Simulation summary

Compound, Symmetry, System, Method, Remark, Result, experiment
α-uranium trioxide, P-3m1, "substitutional nitrogen impurity at the oxygen site (N_O) (2-fold site), 1 in every 27 substituted", PBEsol, -, lattice constant a 3.761 Å; lattice constant c 4.127 Å; mean distance from the doped site to its 2 nearest neighbours 2.090 Å; change in volume per atom 0.241 %, -
Y2PbTe4, P-1, "neutral missing tellurium atom (v_Te) (4-fold site), 35-atom supercell, elemental reference states", MACE-MPA-0+D3(BJ) (machine-learned potential), -, defect formation energy 2.82 eV, -
Zr2TiPd5, I4/mmm, -, HSE06, doubtful: it includes the strain energy of another functional's geometry, energy of formation -0.85 eV per atom, -
Y2ScAg, P4/mmm, "(1 1 0) facet, 7.4 Å slab", HISS, doubtful: it includes the strain energy of another functional's geometry, surface energy 1.00 J/m², -
Ga7P3As4, Imm2, "neutral missing arsenic atom (v_As) (site 2 of 4), 28-atom supercell, elemental reference states", PET-MAD-S 1.6 (machine-learned potential), -, defect formation energy 3.32 eV, -
Ta4AlC3 MAX phase, -, "substitutional magnesium impurity at the tantalum site (Mg_Ta) (6-fold site), 4.17% Mg doping", EV93, -, density of states within about 0.4 eV of the Fermi level 0.252 states/eV per atom, -
Sr2H2BrI, P4mm, "substitutional chlorine impurity at the bromine site (Cl_Br), 1 in every 4 substituted", r2SCAN+D3(BJ), -, computed widest gap near the Fermi level 4.048 eV; computed gap between filled and empty levels 4.048 eV, -
RhPt3In, -, "(001) film, about 8 Å thick ({110} on the underlying tetragonal axes)", PBEsol, -, lattice constant a 3.925 Å; lattice constant b 19.94 Å; mean distance to the nearest neighbour 2.725 Å; height between the outermost atoms 6.368 Å, -
Y5Si3, P63/mcm, "Ba substituting for Y (15-fold site), 1 in 20", r2SCAN, -, lattice constant a 8.490 Å; lattice constant c 6.472 Å; mean distance from the doped site to its 15 nearest neighbours 3.618 Å; change in volume per atom 2.114 %, -
AgGa3As2Se2, P-4m2, "substitutional aluminum impurity at the gallium site (Al_Ga) (next to 2 As and 2 Se), 1 in every 12 substituted", SCAN+rVV10, doubtful: it includes the strain energy of another functional's geometry, substitution energy -0.67 eV, -
Ca3Cu4Ga4, I-43m, "(0 0 1) facet, 11.1 Å slab", PBEsol, -, surface energy 1.33 J/m², -
orthorhombic BeSiN2, Pna21, "In substituting for Si, 1 in 8", WC, "doubtful: the moment doesn't fit the electron count, so bands are partly filled on this k-mesh", computed widest gap near the Fermi level 4.864 eV; computed gap between filled and empty levels 0.000 eV, -
TiPt2SSe5, P3m1, "neutral missing platinum atom (v_Pt) (next to 6 Se), simulation box of 36 atoms", optB88-vdW, -, density of states within about 0.4 eV of the Fermi level 0.311 states/eV per atom, -
InGaS3, P61, "substitutional tin impurity at the indium site (Sn_In), 1 in every 6 substituted", HSE06, -, computed widest gap near the Fermi level 1.492 eV; computed gap between filled and empty levels 0.668 eV; net spin moment of the cell 1 μB; largest spin moment on one atom 0.243 μB, undoped InGaS3 (P61): band gap = 2.73 eV (imaging spectroscopic ellipsometry)
Ag2HPS4, P1, -, PBEsol, -, hole mass (harmonic mean over directions) 1.200 m_e; shear modulus (Hill average) 9.96 GPa; Young's modulus (Hill average) 27.03 GPa; Poisson's ratio (Hill average) 0.357; longitudinal speed of sound in a polycrystal 3.287 km/s; transverse speed of sound in a polycrystal 1.549 km/s, -
MgRhSb, F-43m, "(1 1 0) facet, 6.6 Å slab", r2SCAN, -, density of states within about 0.2 eV of the Fermi level 0.510 states/eV per atom, -
Rb2CdF4, I4/mmm, -, PBEsol, without LO-TO splitting, top optical phonon 409 cm⁻¹, -
Cs2PoI6, Fm-3m, "Hf substituting for Po, 1 in 4", BEEF-vdW, -, substitution energy -3.37 eV, -
Cs2Bi2O5, P1, -, PBEsol, -, lattice constant a 5.898 Å; lattice constant b 6.641 Å; lattice constant c 6.914 Å; density 6.045 g/cm³; mean distance to the nearest neighbour 2.282 Å; mean distance from Cs to its 4 nearest neighbours 3.036 Å, -
RuPtNi3Al5, P4mm, "substitutional zinc impurity at the aluminum site (Zn_Al) (site 2 of 5), 1 in every 20 substituted", r2SCAN+rVV10, doubtful: it includes the strain energy of another functional's geometry, substitution energy 0.82 eV, -
SnGeSb4Te8, C2/m, "ultrathin sheet, 1L nanosheet", HSE06@PBE, -, ionization potential 4.82 eV, -
Ti4C3Bi, P63/mmc, "N substituting for C (site 1 of 2), 16.7% N", HSE06, -, density of states within about 0.4 eV of the Fermi level 0.380 states/eV per atom, -
germanium nitride, P31c, "substitutional sodium impurity at the germanium site (Na_Ge) (site 2 of 2), 1 in every 12 substituted", PBEsol, doubtful, computed widest gap near the Fermi level 1.203 eV, -
Zr2BTe, P63/mmc, "substitutional bromine impurity at the tellurium site (Br_Te), 12.5% Br doping", r2SCAN+SOC, -, density of states within about 0.4 eV of the Fermi level 0.409 states/eV per atom, -
Ba2MgRuO6, Fm-3m, "substitutional osmium impurity at the ruthenium site (Os_Ru), 1 in every 4 substituted", LDA, not the ground state, density of states within about 0.4 eV of the Fermi level 0.437 states/eV per atom; spin polarisation near the Fermi level 27.83 %; net spin moment of the cell 6.273 μB; largest spin moment on one atom 1.200 μB, -
Nb6WPt, I4/mmm, -, PET-OMAD-S (machine-learned potential), -, volume 17.0 Å³ per atom, -
Mn2AlSi, P4/mmm, "substitutional gallium impurity at the silicon site (Ga_Si), 1 in every 8 substituted", PBEsol+DMFT, -, largest lasting moment of a d shell in the paramagnet 1.143 μB; largest instantaneous moment of a d shell 2.167 μB, -
Cd4Zn4Se7Te, P3m1, "neutral missing selenium atom (v_Se) (site 6 of 7), 48-atom supercell, elemental reference states", LDA, doubtful: it includes the strain energy of another functional's geometry, defect formation energy 3.70 eV, -
Co2PdNi2, I4/mmm, "(1 1 0) facet, 7.2 Å slab", r2SCAN, -, work function 4.70 eV, -
ditungsten boride, I4/mcm, "(1 0 1) facet, 3.6 Å slab", r2SCAN, -, surface energy 3.37 J/m², -
Sr2Pd3Ge, R-3m, "neutral Pd-on-Ge antisite, 24-atom cell, from the pure elements", MACE-MPA-0 (machine-learned potential), -, defect formation energy 0.19 eV, -
Ti2Mo6CN3, C2, "neutral missing nitrogen atom (v_N) (next to 6 Mo), 36-atom supercell, elemental reference states", LDA, doubtful: it includes the strain energy of another functional's geometry, defect formation energy 3.00 eV, -